## ordered Mg₀.₄Cd₀.₆S [R3m]
GGA-PBEsol results
volume per atom: 23.8 A^3/atom

## Ge₂TeSe₄S₂ [C2]
r²SCAN+rVV10 results
volume per atom: 24.0 A^3/atom

## Si₂CSn [Fmm2], -1.5% (010) biaxial strain
GGA-PBEsol results
volume per atom: 18.2 A^3/atom

## orthorhombic OsB₂, at 1.5 GPa
r²SCAN results
volume per atom: 9.1 A^3/atom
experimental value: OsB2 (Pmmn) at ambient pressure: volume 9.18 Å³/atom (diffraction)

## ordered Hg₀.₅Zn₀.₅Te [I-42d], at 3 GPa
N12 results
volume per atom: 29.7 A^3/atom

## Hf₄RhIn [P4/mmm]
DFT-LDA results
volume per atom: 19.3 A^3/atom

## rhombohedral LaGaO3 [R-3c]
vdW-DF3-opt2 results
volume per atom: 11.9 A^3/atom
experimental value: volume 11.91 Å³/atom (diffraction)

## AgGeBi [P3m1]
r²SCAN-L results
remark: doubtful: the cell's symmetry or starting geometry may have kept it from a lower structure
volume per atom: 24.1 A^3/atom

## Sr3GeO5 [P-43m]
r²SCAN results
volume per atom: 16.7 A^3/atom

## Al₂NP [P3m1], at 2.5 GPa
r²SCAN+D3(BJ) results
volume per atom: 14.6 A^3/atom

## Be₄Se₃O [P-43m]
r²SCAN+D4 results
volume per atom: 14.0 A^3/atom

## LaMg₄Ge₃ [P4/mmm]
MS1 results
volume per atom: 22.0 A^3/atom